DFT results

Q: What does DFT-LDA give for trigonal Hf2SSe3 (P3m1, No. 156) (uniaxially strained by +2.4% along [11-20]) (remark: doubtful: the gap is so narrow that the bands may be inverted)?
A: The reciprocal of the direction-averaged inverse hole effective mass is 0.234 m₀.

Q: What does DFT (PBE) give for orthorhombic Ge2SSe (Pmn21, No. 31)?
A: The reciprocal of the direction-averaged inverse hole effective mass is 0.374 m₀.

Task: estimate the DFT (PBEsol) result for monoclinic HfSiC2 (Cm, No. 8) ([010]–[100] shear strain: +4.5%).
Answer: reciprocal of the direction-averaged inverse hole effective mass 1.565 m₀, E(ε) − E(0) 4.057 meV atom⁻¹ and τ 2.244 GPa

Task: estimate the DFT (PBEsol) result for LiBiTiSnO6 (R3) (+1.5% uniaxial strain along [11-20]) (remark: doubtful).
Answer: reciprocal of the direction-averaged inverse hole effective mass 2.396 m₀

Task: estimate the PBE+D3(BJ) result for Sb4O3S3 (C2).
Answer: reciprocal of the direction-averaged inverse hole effective mass 0.928 m₀, Hill-averaged shear modulus G_H 9.35 GPa, Hill Young's modulus E_H 23.80 GPa and ν_VRH 0.273

Q: What does DFT (PBEsol) give for trigonal Zn3MgO4 (P3m1, No. 156)?
A: The reciprocal of the direction-averaged inverse hole effective mass is 0.678 m₀.

Task: estimate the DFT (PBE) result for tetragonal Ag2KPS4 (I-42m, No. 121) (ε_biax = +3% in the (100) plane, all other strains zero).
Answer: reciprocal of the direction-averaged inverse hole effective mass 0.644 m₀

Q: What does rev-vdW-DF2 give for PbZrO3 (P4mm) (-2% biaxial strain in the (001) plane)?
A: The reciprocal of the direction-averaged inverse hole effective mass is 0.512 m₀.

Task: estimate the DFT (PBE) result for In3GaAl4O12 (R3) (at 5 GPa).
Answer: reciprocal of the direction-averaged inverse hole effective mass 2.475 m₀

Q: What does r2SCAN+rVV10 give for orthorhombic PbSnSi2O8 (Pmmm, No. 47)?
A: The reciprocal of the direction-averaged inverse hole effective mass is 1.487 m₀.

In experiments on RbI (Fm-3m), the melting point is 642 °C, or 915 K (phase diagram study).
Q: What does r2SCAN meta-GGA give for B1 RbI?
A: The reciprocal of the direction-averaged inverse hole effective mass is 1.215 m₀ and the m.p. is 805.6 K.

Q: What does DFT (PBE) give for hexagonal Mg2RbCsBr6 (P-6m2, No. 187)?
A: The reciprocal of the direction-averaged inverse hole effective mass is 1.520 m₀.

Task: estimate the DFT (PBE) result for orthorhombic Zr2CaBaO6 (Cmmm, No. 65).
Answer: reciprocal of the direction-averaged inverse hole effective mass 1.278 m₀

Task: estimate the DFT (PBE) result for tetragonal Hf2GeSiO8 (I-4, No. 82) ((100) biaxial strain, ε = -1%) (remark: doubtful).
Answer: reciprocal of the direction-averaged inverse hole effective mass 1.408 m₀

Task: estimate the DFT-LDA result for trigonal Mo2SSe2Te (P3m1, No. 156).
Answer: reciprocal of the direction-averaged inverse hole effective mass 1.006 m₀

Q: What does r2SCAN meta-GGA give for rhombohedral TaBiSn2O6 (R-3, No. 148) (lattice parameters set to Pb2BiTaO6 values)?
A: The reciprocal of the direction-averaged inverse hole effective mass is 0.579 m₀.

Q: What does DFT (PBEsol) give for CsAgO (Cmcm)?
A: The reciprocal of the direction-averaged inverse hole effective mass is 0.654 m₀, the Hill-averaged shear modulus G_H is 4.25 GPa, the Hill Young's modulus E_H is 11.98 GPa, the ν_VRH is 0.410 and the polycrystalline longitudinal sound velocity is 2.394 km s⁻¹.

Task: estimate the r2SCAN meta-GGA result for Sr2TiHfO6 (I4/m) (remark: doubtful).
Answer: reciprocal of the direction-averaged inverse hole effective mass 1.814 m₀

Task: estimate the PBE+D3(BJ) result for trigonal Al3Ga5Se8 (P3m1, No. 156) ((0001) biaxial strain, ε = -2%).
Answer: reciprocal of the direction-averaged inverse hole effective mass 0.362 m₀, E(ε) − E(0) 7.219 meV atom⁻¹ and avg. in-plane stress (+ = tension) -2.444 GPa

Task: estimate the DFT (PBE) result for tetragonal TaSbO5 (I4mm, No. 107) (remark: doubtful).
Answer: reciprocal of the direction-averaged inverse hole effective mass 1.499 m₀

Q: What does DFT (PBEsol) give for hexagonal MgS (P63mc, No. 186) ((0001) biaxial strain, ε = +1.5%)?
A: The reciprocal of the direction-averaged inverse hole effective mass is 0.675 m₀, the E(ε) − E(0) is 3.073 meV atom⁻¹ and the avg. in-plane stress (+ = tension) is 1.450 GPa.

Experimentally, TiO2 (anatase, I41/amd) has a hole mass of 0.8 m_e.
Q: What does DFT (PBEsol) give for trigonal TiO2 (P3221, No. 154) (remark: doubtful)?
A: The reciprocal of the direction-averaged inverse hole effective mass is 1.633 m₀.

Task: estimate the DFT (PBEsol) result for trigonal SnHf2Sr3O9 (P-3m1, No. 164) (remark: doubtful).
Answer: reciprocal of the direction-averaged inverse hole effective mass 1.158 m₀

Task: estimate the DFT (PBE) result for Sn3PO4F3 (R3) (remark: doubtful).
Answer: reciprocal of the direction-averaged inverse hole effective mass 4.038 m₀

Task: estimate the rVV10 result for trigonal HgPbSe2 (P3m1, No. 156) (remark: doubtful: the gap is so narrow that the bands may be inverted).
Answer: reciprocal of the direction-averaged inverse hole effective mass 0.525 m₀

In the lab, unstrained WNiO4 (P2/c) shows an ordered moment of 2.25 μB (single crystal, for Ni, single-crystal neutron diffraction).
Q: What does r2SCAN meta-GGA give for wolframite-type WNiO4 (ε_biax = +1.5% in the (001) plane, all other strains zero)?
A: The reciprocal of the direction-averaged inverse hole effective mass is 2.366 m₀, the largest single-site spin moment (m_max) is 1.680 μB, the E(ε) − E(0) is 5.104 meV atom⁻¹ and the avg. in-plane stress (+ = tension) is 5.387 GPa.

Q: What does r2SCAN meta-GGA give for anatase-type ZrO2 (remark: doubtful)?
A: The reciprocal of the direction-averaged inverse hole effective mass is 1.916 m₀.

Task: estimate the DFT (PBE) result for orthorhombic GeTeO4 (Cmmm, No. 65).
Answer: reciprocal of the direction-averaged inverse hole effective mass 0.564 m₀

Experiment gives Bi2Te3 (R-3m) a hole mass of 0.21 m_e (300 K).
Task: estimate the r2SCAN+D3(BJ) result for rhombohedral Bi2Te3 (R-3m, No. 166).
Answer: reciprocal of the direction-averaged inverse hole effective mass 0.065 m₀

Task: estimate the DFT-LDA result for CdI2-type HfS2 (uniaxially strained by +2% along [1-100]).
Answer: reciprocal of the direction-averaged inverse hole effective mass 0.634 m₀

Task: estimate the DFT (PBEsol) result for rhombohedral AlGa5N6 (R3, No. 146).
Answer: reciprocal of the direction-averaged inverse hole effective mass 0.469 m₀

Q: What does rev-vdW-DF2 give for monoclinic Sn2OF2 (C2/m, No. 12) ((001) biaxial strain, ε = -1%) (remark: doubtful: the k-points may have missed a band edge, or a crossing of bands)?
A: The reciprocal of the direction-averaged inverse hole effective mass is 0.681 m₀.